First-principles data

Within PBEsol, RuTe2 (space group Pa-3) is found to have a density of 9.127 g/cm³, a mean distance to the nearest neighbour of 2.638 Å, a lattice constant a of 6.377 Å and a mean distance from the Te site to its 4 nearest neighbours of 2.686 Å. When it is measured, the density is 9.066 g/cm³ (pyrite) and a = 6.403 Å (pyrite).

Ba2HfO6V (space group P4/mmm) was studied in HSEsol, where its largest spin moment on one atom equals 0.975 μB.

Within PBE, CoIrPtRuSi8 (space group Pmm2) is found to have a density of states within about 0.4 eV of the Fermi level of 0.321 states/eV per atom.

Within r2SCAN, ordered PdGe0.5Si0.5 (space group P21/m) (ε_biax = +1.5% in the (010) plane) is found to have a density of states within about 0.2 eV of the Fermi level of 0.258 states/eV per atom.

Within GLLB-SC, ordered Na0.5Li0.5NbO3 (space group R3) is found to have a calculated band gap of 5.72 eV.

As4CZr4 (space group I4/mmm) (ε_biax = -2.4% in the (001) plane) was studied in PET-OMat-S (machine-learned potential), where its energy relative to the unstrained cell equals 12.98 meV/atom and its mean in-plane stress, positive in tension equals -3.499 GPa.

Co2NiPd (space group P21/m) was studied in PBEsol, where its lattice constant a equals 5.093 Å, its lattice constant b equals 2.569 Å, its lattice constant c equals 7.063 Å, its density equals 10.17 g/cm³, its mean distance to the nearest neighbour equals 2.443 Å and its β of the conventional cell equals 90.53 °.

Nb3Sb (space group Pm-3n) (ε_[001] = +1.6%, uniaxial) was studied in PBEsol, where its calculated band gap equals 0.00 eV. Measurements on unstrained Nb3Sb (Pm-3n) find a band gap of 0 eV (a metal, no gap).

Al4Cu3Pt (space group P4/mmm) (ε_biax = +1.5% in the (001) plane) was studied in EAM (force field), where its volume equals 15.0 Å³ per atom.

ordered Sn0.125Si0.875C (space group P3m1) (applied [0001]–[1-100] shear of +3%) was studied in HSE06@PBE, where its calculated band gap equals 1.66 eV.

SnTiO4 (space group P63) was studied in PBEsol, where its density equals 2.573 g/cm³, its mean distance to the nearest neighbour equals 1.820 Å, its lattice constant a equals 5.875 Å, its lattice constant c equals 9.955 Å and its mean distance from the Sn site to its 4 nearest neighbours equals 1.934 Å.

Within PET-MAD-S 1.6 (machine-learned potential), GeMoSi (space group Cmcm) (ε_biax = -2% in the (010) plane) is found to have a volume of 13.7 Å³ per atom.

CN5Nb5Zr (space group P3m1) ([11-20] axis strained by +3%, remaining dimensions unchanged) was studied in r2SCAN, where its mean distance to the nearest neighbour equals 2.206 Å, its shortest distance from Nb to its first shell of neighbours equals 2.164 Å and its longest distance from Nb to its first shell of neighbours equals 2.318 Å.

Hf3N8Si3 (space group R3) (ε_[0001] = +2.25%, uniaxial) was studied in PET-MAD-S 1.6+D3(BJ) (machine-learned potential), where its energy relative to the unstrained cell equals 6.111 meV/atom and its uniaxial stress, positive in tension equals 7.555 GPa.

ordered Ge1.5Si1.5N4 (space group P-6) (under biaxial strain of +2.4% in the (0001) plane, other dimensions fixed) was studied in PBEsol, where its mean distance to the nearest neighbour equals 1.791 Å, its shortest distance from Si to its first shell of neighbours equals 1.765 Å and its longest distance from Si to its first shell of neighbours equals 1.774 Å.

PbFCl-type FISr was studied in WC, where its hole mass (harmonic mean over directions) equals 0.840 m_e.

Within PBE, CoIn3 (space group P42/mnm) (lattice fixed to that of RhIn3) is found to have a density of states within about 0.4 eV of the Fermi level of 0.488 states/eV per atom.

Within PET-OMat-S (machine-learned potential), Ni2PdPtSi4 (space group Pm) is found to have a formation energy of -0.50 eV per atom.

Within PET-MAD-S 1.6 (machine-learned potential), CdZnS2 (space group R3m) is found to have a volume of 22.4 Å³ per atom.

Within SevenNet-l3i5 (machine-learned potential), rutile VO2 (space group P42/mnm) (started as rutile) (remark: doubtful: it relaxed to a cell whose proportions differ from the given one's by over 8%) is found to have an energy relative to the I4/mmm structure of -47.87 meV/atom.

Within PBEsol, ordered In0.25Ga0.75Se (space group P3m1) (remark: doubtful: it includes the strain energy of another functional's geometry) is found to have a formation energy of -0.52 eV per atom.

Within HSEsol, rutile (titanium(IV) oxide) is found to have a calculated band gap of 3.38 eV. As measured, it has a band gap of 3.0 eV (rutile).

Within LDA, ordered Bi2S1.5Te1.5 (space group R3m) (ε_[1-100] = -1%, uniaxial) is found to have a calculated smallest direct gap of 0.285 eV. Experimentally, unstrained Bi2S1.5Te1.5 (alloy, R-3m) has a band gap of 0.2 eV (ARPES at 10-80 K).

Within MACE-MPA-0 (machine-learned potential), Al2Co (space group P-3m1) (at 8 GPa) (remark: without LO-TO splitting) is found to have a highest zone-center phonon frequency of 363 cm⁻¹.